Computed values

PbTl₃I₅ (P2₁2₁2₁) was studied in r2SCAN+rVV10, where its average volume per atom equals 38 A^3/atom. FePbIO₆ (P312) was studied in r²SCAN, where its average volume per atom equals 14 A^3/atom. Co₃La₂As₄ (P4̄m2) was studied in r²SCAN, where its average volume per atom equals 19 A^3/atom. Within r²SCAN, RhZr₄Mg (P4/mmm) is found to have an average volume per atom of 21 A^3/atom. Within r²SCAN, Ni₁₅Ti₄Sb (P4/mmm) is found to have an average volume per atom of 12 A^3/atom. Within r²SCAN, Ca5Si2O8(CO3) (P21/c) is found to have an average volume per atom of 13 A^3/atom. Measurements on it find a volume of 12.85 Å³/atom (diffraction). Within r²SCAN, InCuTi (Cmcm) is found to have an average volume per atom of 16 A^3/atom. PuAgCsTe₃ (Cmcm) was studied in r2SCAN+rVV10, where its average volume per atom equals 36 A^3/atom. RhMn₃S₆ (R3̄) was studied in r²SCAN, where its average volume per atom equals 17 A^3/atom. Within r2SCAN+rVV10, AgS₂O₆F₂ (P1̄) is found to have an average volume per atom of 14 A^3/atom. Al₄Au₂Sr₃ (C2/m) was studied in r²SCAN, where its average volume per atom equals 26 A^3/atom. Within r2SCAN+rVV10, Ca₄Sb₃ (Pbam) is found to have an average volume per atom of 30 A^3/atom.